First-principles data

With SevenNet-0 (machine-learned potential), we obtain for InAgHf2O6 (I-42m) a formation enthalpy of -2.38 eV atom⁻¹.

With GGA-PBE, we obtain for Ge2Ga2O5 (P-3m1) a m_e* of 0.95 mₑ.

With PBE+D3(BJ), we obtain for Sb2SSeTe (R3m) (-1.5% biaxial strain in the (0001) plane) a cell parameter a of 3.997 Å, a c-axis lattice parameter of 28.68 Å, a calculated density of 6.052 g/cm³, a mean NN distance of 2.857 Å, a minimum first-shell coordination distance d_min of Te of 2.940 Å and a longest Te bond length in the first coordination shell of 2.940 Å.

Calculations on Cs2NaAuCl6 (I4/mmm) ((110)-plane biaxial strain: +2.4%) with GGA-PBEsol yield a harmonic mean of the directional hole effective masses of 2.437 mₑ.

Calculations on TaMoSTe3 (P3m1) with r2SCAN+rVV10 (remark: doubtful: it includes the strain energy of another functional's geometry) yield a formation enthalpy of -0.55 eV atom⁻¹.

Calculations on cubic perovskite SrSnO3 (at a pressure of 2.5 GPa) with rigid-ion Morse (force field) yield an atomic volume of 13.3 Å³ per atom. In the lab, SrSnO3 (Pnma) at ambient pressure shows a volume of 13.13 Å³/atom (diffraction).

Calculations on Sr2TiRuO6 (I4/m) with MACE-MPA-0 (machine-learned potential) yield a formation enthalpy of -2.62 eV atom⁻¹.

With GGA-PBE, we obtain for Cs2YAsSe (P-6m2) (+2.4% [11-20] uniaxial strain) an atomic volume of 48.2 Å³ per atom.

Calculations on rock-salt SnP ([001] axis strained by -4.5%, remaining dimensions unchanged) with GGA-PBEsol yield a lowest optical-branch frequency at the BZ center (negative for an imaginary mode) of 102.6 1/cm.

With r2SCAN+D3(BJ), we obtain for In3TeSeS (Cm) (at a pressure of 3 GPa) a cell parameter a of 19.89 Å, a cell length b of 3.988 Å, a c-axis lattice parameter of 9.483 Å, a calculated density of 5.719 g/cm³, a mean NN distance of 2.600 Å and a minimum first-shell coordination distance d_min of In of 2.499 Å.

Calculations on cubic perovskite PbHfO3 with WC yield a theoretical minimum direct band gap of 2.361 eV. When PbHfO3 (perovskite, Pbam) is measured, the band gap is 3.4 eV (optical measurement).

With LAK, we obtain for FeSi-type OsSi (P213) a theoretical minimum direct band gap of 0.798 eV. Measurements on it find a band gap of 0.34 eV (direct).

Calculations on NbVO5 (Cm) (under +4.5% shear between [010] and [100]) with r²SCAN yield an E_strained − E_unstrained of 2.026 meV per atom and a shearing stress (τ) of 1.111 GPa.

Calculations on Re2S3Te (Imm2) with PBE+D3(BJ) yield a calculated density of 8.607 g/cm³, a mean NN distance of 2.433 Å, a cell parameter a of 3.161 Å, a cell length b of 24.29 Å, a c-axis lattice parameter of 5.992 Å and an average of the 6 shortest interatomic distances from the Re site of 2.477 Å.

Calculations on NbWGeSi3 (Amm2) ((100)-plane biaxial strain: +3.6%) with PW91 yield a DOS near E_F (about ±0.2 eV) of 0.289 states/eV per atom.

With DFT-LDA, we obtain for fluorite-type LaH2 (Fm-3m) a B_0 of 70 GPa. In experiments on it, the bulk modulus is 66.7 GPa (at room temperature, by high-pressure x-ray diffraction).